With r2SCAN+rVV10, we obtain for K2GeAs2 (Ibam) a volume of 30.2 Å³ per atom. Experiment gives K2GeAs2 (Ibam) a volume of 30.58 Å³/atom (diffraction).

Calculations on Al₂Sr₂SiO₇ (P2₁) with DFT-r2SCAN yield a volume of 13.5 Å³ per atom.